Computed values

crystal  symmetry  system  method  remark  result  experiment
tetragonal LaPtPb₂Si  No. 107  uniaxially strained by +2.4% along [110], zero transverse strain  hybrid DFT (HSE06)  -  N(E) within ~0.2 eV of EF 0.267 states/eV per atom  -
rhombohedral nickel carbide  -  -  OFR2  -  N(E) within ~0.2 eV of EF 0.651 states/eV per atom  -
orthorhombic Ce₂N₂Cl₅  No. 65  at a pressure of 1 GPa  DFT (r2SCAN)  -  theoretical bandgap 0.00 eV  -
monoclinic In₈AlGaP₆As₄  No. 5  -  PET-OMAD-S (machine-learned potential)  -  average volume per atom 25.4 Å³/atom  -
hexagonal VReSe₂Te₂  No. 187  -  DFT (r2SCAN)  doubtful: it includes the strain energy of another functional's geometry  formation enthalpy -0.25 eV/atom  -
rhombohedral sulphur  -  at a pressure of 8 GPa  HSE06+D3  -  unit cell dimension a 10.05 Å; lattice parameter c 3.672 Å; ρ_calc 2.981 g/cm^3; ⟨dNN⟩ 2.029 Å; shortest S–neighbor distance in the first coordination shell 2.029 Å; longest S bond length in the first coordination shell 2.029 Å  S (epsilon rhombohedral (S6 rings), R-3) at ambient pressure: density 2.14 g/cm³; S (rhombohedral S6, R-3) at ambient pressure: a = 10.818, c = 4.28 Å (hexagonal axes)
SrNiSO6  P312  -  PBEsol+DMFT  -  theoretical bandgap 1.73 eV  -
Ru  Fm-3m  +0.5% biaxial strain in the (111) plane  MACE-MPA-0 (machine-learned potential)  -  average volume per atom 14.1 Å³/atom  unstrained Ru (P63/mmc): volume 13.57 Å³/atom (diffraction)
monoclinic Co₃Pt₃Cu  No. 8  under +4.5% shear between [001] and [010]  DFT (PBEsol)  -  theoretical bandgap 0.00 eV  -
triclinic C₄H₁₂F₄O₂Se₂Sn₂  No. 2  at a pressure of 2 GPa  PBEsol+D3(BJ)  -  orientationally averaged effective hole mass (harmonic average) 1.926 m0  -
trigonal Mg₂Ti₄CN  No. 164  -  PET-OMAD-S (machine-learned potential)  -  formation enthalpy -0.80 eV/atom  -
orthorhombic Fe₃Co  No. 71  -  DFT (PBEsol)  -  N(E) within ~0.2 eV of EF 0.531 states/eV per atom; average vF 4.334 10⁵ m/s; spin polarization P close to the Fermi level -10.94 %; maximum site-projected spin moment 2.620 μ_B  -
orthorhombic Ge₂H₆Cl₅SeTa  No. 36  -  r2SCAN+D3(BJ)  doubtful  electron effective mass 4.71 m0  -
tetragonal Cd₃MnS₃Se  No. 123  -  DFT (r2SCAN)  not the ground state  ρ_calc 5.747 g/cm^3; ⟨dNN⟩ 2.731 Å; unit cell dimension a 5.478 Å; lattice parameter c 5.463 Å; average nearest-neighbor distance at the 6-coordinate Mn site 2.736 Å  -
tetragonal IrRhNi₄Al₆  No. 107  -  hybrid DFT (HSE06)  -  N(E) within ~0.4 eV of EF 0.297 states/eV per atom  -
rhombohedral Sr₂Pt  No. 166  -  DFT (r2SCAN)  -  N(E) within ~0.2 eV of EF 0.377 states/eV per atom; average vF 5.246 10⁵ m/s  -
tetragonal Ga₂SiO  No. 122  same cell size and shape as Al₂SiO  DFT (r2SCAN)  -  ⟨dNN⟩ 2.094 Å; average nearest-neighbor distance at the 2-coordinate Ga site 2.020 Å  -
trigonal Ni₈AuAgSn₂  No. 156  -  WC  -  N(E) within ~0.4 eV of EF 1.121 states/eV per atom  -
hexagonal Nb₄Cu₃  No. 191  -  DFT (r2SCAN)  -  elastic tensor component C33 363.3 GPa; elastic tensor component C44 70.90 GPa; VRH Poisson's ratio 0.323; vL (polycrystal) 5.626 km/s; polycrystalline shear wave velocity 2.878 km/s; ΘD (elastic) 387.6 K  -
δ-titanium dihydride  No. 225  uniaxial [110] strain of +2%  LAK  doubtful  average vF 2.539 10⁵ m/s  -
monoclinic Bi₂Sb₄SeTe₈  No. 8  biaxially strained by +1.2% in the (001) plane  rev-vdW-DF2  -  average volume per atom 33.2 Å³/atom  -
Mo2CrSi6  C222  -  hybrid DFT (HSE06)  -  theoretical minimum direct band gap 0.864 eV  -
Ba2CoZnO2S2  P3m1  +3.6% biaxial strain in the (0001) plane  hybrid DFT (HSE06)  -  maximum site-projected spin moment 2.315 μ_B  -
hexagonal KNbSe₂  No. 194  -  DFT (r2SCAN)  -  elastic tensor component C33 133.4 GPa; elastic tensor component C44 39.30 GPa; VRH Poisson's ratio 0.235; vL (polycrystal) 4.742 km/s; polycrystalline shear wave velocity 2.791 km/s; ΘD (elastic) 324.1 K  -
Ti2CdBr4  C2/m  -  DFT (PBEsol)  -  lattice parameter b 3.339 Å; lattice parameter c 6.102 Å; ρ_calc 4.558 g/cm^3; ⟨dNN⟩ 2.681 Å; cell angle beta (conventional cell) 92.39 °  -
tetragonal SrZnF₄  No. 88  -  SevenNet-l3i5 (machine-learned potential)  -  average volume per atom 15.1 Å³/atom  volume 14.42 Å³/atom (diffraction)
TiPt4S3Se7  P3m1  -  v2-sregTM  -  N(E) within ~0.4 eV of EF 0.197 states/eV per atom  -
tetragonal Nb₇Mo  No. 123  -  DFT (r2SCAN)  -  unit cell dimension a 3.274 Å; lattice parameter c 13.17 Å; ρ_calc 8.776 g/cm^3; ⟨dNN⟩ 2.824 Å  -
NaEuAg2Cu2Ge4  C222  -  hybrid DFT (HSE06)  -  net magnetic moment μ 0.69 μB per atom  -
Ac2SiBr2  P-3m1  -  LDA (VWN)  doubtful: the gap is so narrow that the bands may be inverted  electron effective mass 0.25 m0  -
Ti2Mo2CN  Imm2  -  DFT (LDA)  -  N(E) within ~0.2 eV of EF 0.820 states/eV per atom  -
orthorhombic Fe₅CoNi₄  No. 65  -  SevenNet-l3i5 (machine-learned potential)  -  lowest ω_opt(Γ) (< 0 if imaginary) 114.1 1/cm  -